With r2SCAN, we obtain for Ga₄N₂PAs (No. 156) (P3m1 configuration, 40% heteroatomic pairs) a volume of 16.2 Å³ per atom.
With HSEsol, we obtain for hexagonal WC (P-6m2) (+1.2% uniaxial strain along [1-100]) a volume of 10.2 Å³ per atom. In the lab, unstrained WC (P-6m2) shows a volume of 10.32 Å³/atom (diffraction).
With PBEsol, we obtain for ordered In₂.₅Ga₀.₅Te₄ (No. 82) (ε_[001] = -1.5%, uniaxial) a volume of 31.5 Å³ per atom.
With LDA, we obtain for SnMg₂F₆ (No. 189) a volume of 12.9 Å³ per atom.
Calculations on KSmSe₂ (No. 166) with MACE-MPA-0 (machine-learned potential) yield a volume of 31.1 Å³ per atom.
With PET-OMat-S (machine-learned potential), we obtain for Co₅Pt₄ (No. 139) a volume of 13.1 Å³ per atom.
With PBEsol, we obtain for K₂TeBrCl₅ (No. 107) (ε_[100] = +2.4%, uniaxial) a volume of 29.2 Å³ per atom.
Calculations on Ta₂Nb₂Ir₅ (No. 71) with r2SCAN yield a volume of 15.8 Å³ per atom.
Calculations on EuIn₂ (No. 74) with PBEsol yield a volume of 26.7 Å³ per atom. Experiment gives EuIn2 (P63/mmc) a volume of 28.11 Å³/atom (diffraction).
Calculations on MoPd₃ (No. 166) with r2SCAN yield a volume of 15.0 Å³ per atom.
With PBEsol, we obtain for Ce₂N₂Cl₅ (No. 65) (under 3 GPa pressure) a volume of 23.7 Å³ per atom.
With PET-OMat-S (machine-learned potential), we obtain for Hg₇Cu (No. 69) a volume of 24.7 Å³ per atom.
With GFN1-xTB (tight binding), we obtain for Bi₂Te₃ (No. 164) ((0001) biaxial strain, ε = -2%) a volume of 29.6 Å³ per atom. Experimentally, unstrained Bi2Te3 (R-3m) has a volume of 33.87 Å³/atom (diffraction).
With rev-vdW-DF2, we obtain for ordered SnReSe₂.₅Te₁.₅ (No. 156) a volume of 25.1 Å³ per atom.
With PBEsol, we obtain for Fr₄NaAg₃S₄ (No. 12) (under 1 GPa pressure) a volume of 32.1 Å³ per atom.
Calculations on Y4Sb3Se (Pmm2) with PET-OMAD-S (machine-learned potential) yield a volume of 28.2 Å³ per atom.
With r2SCAN, we obtain for Ba₄AgAuO₆ (No. 63) a volume of 18.3 Å³ per atom. As measured, Ba4AgAuO6 (Cmcm) has a volume of 18.22 Å³/atom (diffraction).
With TM, we obtain for TiRh (P4/mmm) a volume of 14.7 Å³ per atom. Experiment gives it a volume of 14.95 Å³/atom (diffraction).
Calculations on ordered Mg₀.₅Hg₀.₅S₀.₇₅Te₀.₂₅ (No. 160) with HSE06 yield a volume of 26.8 Å³ per atom.
Calculations on Y₂Re₂CSi₂ (No. 12) (under 9 GPa pressure) with PBEsol yield a volume of 15.9 Å³ per atom.
Calculations on BaSe (No. 194) with r2SCAN yield a volume of 36.3 Å³ per atom. In experiments on BaSe (Fm-3m), the volume is 35.94 Å³/atom (diffraction).
With PBEsol, we obtain for Ba₄Mg₃Li (No. 123) a volume of 39.7 Å³ per atom.
Calculations on Li₂BaAsP (No. 107) with SCAN0 yield a volume of 20.7 Å³ per atom.
Calculations on Au2InAlSSe3 (P1) with HSE06 yield a volume of 26.2 Å³ per atom.
With PET-OMat-S (machine-learned potential), we obtain for Mn₁₆GaGe (No. 12) a volume of 11.2 Å³ per atom.
With r²SCAN+D3(BJ), we obtain for Hg₂ZnSeTe₂ (No. 156) a volume of 30.6 Å³ per atom.
Calculations on CuAlSSe (No. 24) ((010) biaxial strain, ε = +1%) with SevenNet-l3i5 (machine-learned potential) yield a volume of 20.5 Å³ per atom.
Calculations on ordered In₀.₇₅Al₀.₂₅Sb₀.₂₅P₀.₅As₀.₂₅ (No. 46) ((001) biaxial strain, ε = -2%) with r2SCAN yield a volume of 26.6 Å³ per atom.
Calculations on Zn₃GeS₄ (No. 25) with PBEsol yield a volume of 21.0 Å³ per atom.
Calculations on ordered CuSn₀.₅Si₀.₅H₆ (No. 2) with PBEsol yield a volume of 9.4 Å³ per atom.
With PBEsol, we obtain for ZnInGaSnN₄ (No. 6) a volume of 13.4 Å³ per atom.
With PET-OMAD-S+D3(BJ) (machine-learned potential), we obtain for C2H8ClN5O (P-1) a volume of 9.2 Å³ per atom. As measured, it has a volume of 9.67 Å³/atom (120 K, diffraction).